Calculated properties

crystal; symmetry; functional; result; lab value
orthorhombic cupric telluride; -; BLYP; "a-axis length 3.897 Å; lattice parameter b 3.924 Å; c-axis length 13.626 Å"; a = 3.15 Å (powder X-ray diffraction, on the paper's own axes)
K3SbS4 (potassium tetrathioantimonate); Cmc21, #36; r²SCAN; "a-axis length 10.723 Å; lattice parameter b 11.382 Å; c-axis length 7.721 Å"; a = 10.712, b = 11.289, c = 7.705 Å (diffraction, on the paper's own axes)
B5 Ba1 K1 O9; P21/c, #14; revTPSS; "a-axis length 6.711 Å; lattice parameter b 14.630 Å; c-axis length 8.617 Å; lattice angle β 104.41 degrees"; -
CsB3O5 (caesium triborate); P212121, #19; LAK; "a-axis length 6.181 Å; lattice parameter b 8.518 Å; c-axis length 9.271 Å"; a = 6.18, b = 8.48, c = 9.17 Å (diffraction, on the paper's own axes)
Ge1 K4 P4 S12; C2/c, #15; PBE0; "a-axis length 12.682 Å; lattice parameter b 8.114 Å; c-axis length 23.577 Å; lattice angle β 101.59 degrees"; -
Co2 Na7 O6; C2/c, #15; PBE+D3; "a-axis length 14.584 Å; lattice parameter b 5.700 Å; c-axis length 10.488 Å; lattice angle β 105.78 degrees"; -
Na2MoO4 (disodium molybdate); Fd-3m, #227; HSEsol; a-axis length 9.027 Å; a = 9.108 Å (298 K)
SrZrO3 (strontium zirconium trioxide); Pnma, #62; revPBE; "a-axis length 5.913 Å; lattice parameter b 8.308 Å; c-axis length 5.860 Å"; a = 4.101 Å (perovskite, on the paper's own axes)
rock-salt potassium bromide; Fm-3m, #225; r2SCAN0; a-axis length 6.598 Å; a = 6.597 Å (rock salt)
MgCu2-type ScAl2; -; B3LYP; a-axis length 7.596 Å; a = 7.58 Å (Cu2Mg type)
BaFe12O19 (BaM); P63/mmc, #194; revPBE; "a-axis length 5.929 Å; c-axis length 23.522 Å"; a = 5.89, c = 23.21 Å (M-type hexaferrite, ceramic, XRD Rietveld refinement)
CaGa2O4 (monocalcium gallate); Pna21, #33; HSE06+D3; "a-axis length 10.274 Å; lattice parameter b 7.645 Å; c-axis length 9.073 Å"; a = 10.189, b = 7.725, c = 9.032 Å (diffraction, on the paper's own axes)